Computed values

Compound, Space group, System, Method, Remark, Result, experimental value
tetragonal Ti4CN3, P4/mmm, "neutral vacant N site (site 2 of 2), pure-element reservoirs, 32-atom supercell", DFT (PBEsol), -, E_f 2.83 eV, -
3R-MoS2, R3m, -, PET-OMat-S+D3(BJ) (machine-learned potential), -, formation energy per atom -1.01 eV/atom, "MoS2 (hexagonal, P63/mmc): formation enthalpy -275.7 kJ/mol (298 K)"
scheelite-type RbTcO4, -, -, DFT (PBE), -, cell volume per atom 19.9 Å3/atom, volume 18.70 Å³/atom (diffraction)
tetragonal yttrium scandium indium nitride (Y2ScInN4), P4mm, "(110) surface plane, 11.9-Å-thick slab", SCAN, doubtful: it includes the strain energy of another functional's geometry, surface energy γ 1.01 J/m2, -